IrCo2Al4 [R-3m] | PET-OMat-S (machine-learned potential) | formation energy: -0.59 eV/atom
SrTaIr [P4/nmm], neutral Sr on the Ta site, periodic cell with 24 atoms | DFT-r2SCAN | density of states within about 0.4 eV of the Fermi level: 0.773 states/eV per atom
CaCu2O4 [I41/a], Mg dopant on a Ca site, substituted fraction x = 1/4 | DFT-r2SCAN | calculated widest gap near the Fermi level: 0.843 eV | calculated gap between filled and empty levels: 0.843 eV
H4MnPO5F [P-1], neutral O-site vacancy (site 2 of 5), periodic cell with 24 atoms | rVV10 | net spin moment of the cell: 10 μB | largest spin moment on one atom: 4.298 μB
KOsOBr4, Ba dopant on a K site in a sheet, substituted fraction x = 1/4 | DFT-r2SCAN | lattice constant a: 3.701 Å | lattice constant b: 7.704 Å | height between the outermost atoms: 3.599 Å | mean distance from the doped site to its 16 nearest neighbours: 3.667 Å | change in area per atom: -0.760 %
BaSrSO [I-4m2] | DFT-HSE06 | density: 4.521 g/cm³ | mean distance to the nearest neighbour: 2.647 Å | lattice constant a: 5.956 Å | lattice constant c: 11.31 Å | mean distance from O to its 6 nearest neighbours: 2.839 Å | mean distance from S to its 6 nearest neighbours: 3.036 Å
SrMg2Pt [Cmcm], (001)-oriented surface, 16.2 Å slab | r2SCAN+SOC | density of states within about 0.2 eV of the Fermi level: 0.520 states/eV per atom
orthorhombic perovskite magnesium titanate | MACE-MPA-0 (machine-learned potential) | formation energy: -3.03 eV/atom [lab value: MgTiO3 (R-3): formation enthalpy = -1570 kJ/mol (298 K, Kubaschewski's thermochemical tables)]
SrRh2B2N [I4/mmm], neutral N-site vacancy, 30-atom host supercell, chemical potentials taken from the elemental phases | DFT-r2SCAN | formation energy: 1.55 eV
Be2Ge2PAs3 [C2] | DFT (LDA) | formation energy: -0.20 eV/atom
Zr2PdNi3Al2 [P3m1], Ge dopant on an Al site (next to 3 Ni and 3 Pd), substituted fraction x = 1/8 | DFT-r2SCAN | lattice constant a: 4.120 Å | lattice constant c: 8.236 Å | mean distance from the doped site to its 6 nearest neighbours: 2.494 Å | change in volume per atom: -0.099 %
PaCl4 [I41/amd], (110) surface, 8.8 Å film | DFT-PBEsol | largest spin moment on one atom: 1.210 μB
Ag2In2GeO6 [C2/m], N dopant on an O site (4-fold site), substituted fraction x = 1/18 | WC (remark: doubtful: it includes the strain energy of another functional's geometry) | substitution energy: 3.71 eV
Cd2Sn2P3As [C2] | DFT-PBEsol | bulk modulus: 62 GPa
Sr2MgAu4Ge3 [C222] | DFT (LDA) | density of states within about 0.4 eV of the Fermi level: 0.412 states/eV per atom
MoWRu5Cu [Amm2] | r2SCAN+SOC (remark: doubtful: it includes the strain energy of another functional's geometry) | energy of mixing from W2Ru5Cu and Mo2Ru5Cu in the Amm2 structure: 0.099 meV/atom
CaSn2Bi2 [Cmcm] | DFT-PBEsol (remark: without LO-TO splitting) | highest zone-center phonon: 157 cm-1
InGeO3 [P-31m] | r2SCAN-L (remark: doubtful: it includes the strain energy of another functional's geometry) | formation energy: -1.61 eV/atom
La2Ir2ZnPd [C2/m] | HSE12s | density of states within about 0.4 eV of the Fermi level: 0.340 states/eV per atom | energy of mixing from LaIrPd and LaIrZn in the Imma structure: -93.11 meV/atom
CoAuCu4Sn6 [C2/m] | DFT-PBEsol (remark: without LO-TO splitting) | highest zone-center phonon: 256 cm-1
Sc3CoAl3Sn2 [P31m] | DFT-r2SCAN | density of states within about 0.4 eV of the Fermi level: 0.418 states/eV per atom
Y3IrPd2Al3 [P-62m], (10-10)-oriented surface, 18.1 Å slab | r2SCAN+SOC (remark: doubtful: it includes the strain energy of another functional's geometry) | surface energy: 1.37 J/m2
Li2NiO6I [R3], neutral Ni-site vacancy, periodic cell with 40 atoms | HISS | net spin moment of the cell: 0.000 μB | largest spin moment on one atom: 0.531 μB
Pb2ZrSnO6 [R3] | DFT-r2SCAN | formation energy: -2.21 eV/atom